formula & symmetry & method & result & lab value \\
\hline
hashemite (BaCrO4) & - & r2SCAN+D4 & theoretical E_g^dir 3.27 eV & band gap 2.63 eV (powder, UV-visible diffuse reflectance) \\
B33 NiZr & - & DFT-r2SCAN & formation energy per atom -0.46 eV atom⁻¹ & formation enthalpy -97.1 kJ/mol (powder, calorimetry) \\
alpha-GaTe & - & PBE0 & T_D 130 K & Debye temperature 158 K (monoclinic) \\
rutile O2Sn & - & LAK & longitudinal sound velocity 7.03 km/s; transverse sound velocity v_t 3.84 km/s; T_D 539 K & longitudinal speed of sound 6.95 km/s (cassiterite), transverse speed of sound 3.81 km/s, Debye temperature 570 K \\
alpha-O5V2 & - & SCAN & atomic volume 12.5 Å³ per atom & volume 12.65 Å³/atom (diffraction) \\
Zn2Te3O8 & C2/c & r2SCANh & ε_∞ 3.86 & - \\
α-Mn2O4Si & - & PBE+U & formation energy per atom -2.55 eV atom⁻¹ & formation enthalpy -1731.5 kJ/mol (tephroite, 298.15 K) \\
half-Heusler FeNbSb & - & r2SCAN+D4 & m_spin(Nb) 0.00 μ_B; m_spin(Fe) 0.00 μ_B & - \\